First-principles data

According to DFT-HSE06, Ga2Ni4FeMn in P4/mmm, no. 123 (+3% strain applied along the [001] axis) (remark: doubtful: it relaxed to a cell whose proportions differ from the given one's by over 8%) has a magnetization M of 1.20 μB per atom. At the DFT-PBEsol level, Ni4Co2FeMn in Pmm2, no. 25 (under biaxial strain of -4.5% in the (001) plane, other dimensions fixed) shows a magnetization M of 1.19 μB per atom. At the GW (G0W0 from PBE) level, LiBGeO4 in I-4, no. 82 shows a computed band gap of 7.52 eV. According to DFT-HSE06, CaH2 in Fm-3m, no. 225 has a volume per atom of 13.3 Å^3/atom. As measured, CaH2 (Pnma) has a volume of 12.23 Å³/atom (293 K, diffraction). According to DFT-HSE06, MgSiO3 post-perovskite in Cmcm (at 3 GPa) has a computed min. direct gap of 7.277 eV and a median optical transition energy E_med of 15.92 eV. As measured, MgSiO3 (enstatite, Pbca) at ambient pressure has a band gap of 8.8 eV (300 K, normal-incidence specular reflectance). At the PET-OMat-S (machine-learned potential) level, Ir2Pt5Ge3Si5 in R3m shows a volume per atom of 17.5 Å^3/atom. At the DFT-r2SCAN level, SC16 GaAs shows a K_0 of 67 GPa. As measured, GaAs (cubic, F-43m) has a bulk modulus of 75 GPa. At the MACE-MPA-0 (machine-learned potential) level, CrRbS2O8 in P-3, no. 147 shows a lowest zone-centre optic mode frequency (negative when imaginary) of 61.70 cm^-1. At the DFT-PBEsol level, K2TiBr4I2 in C2/m shows a ΔE_f of -1.50 eV atom⁻¹. At the RS-DDH level, O in C2/m (at 1.5 GPa) shows a computed band gap of 2.43 eV. At the DFT (LDA) level, Rb2InBiBr6 in R3 shows a CBM effective mass of 0.43 m_e. At the DFT-HSE06 level, CdPt2Cr in P4/mmm, no. 123 (-2.4% strain applied along the [110] axis) shows a computed band gap of 0.00 eV.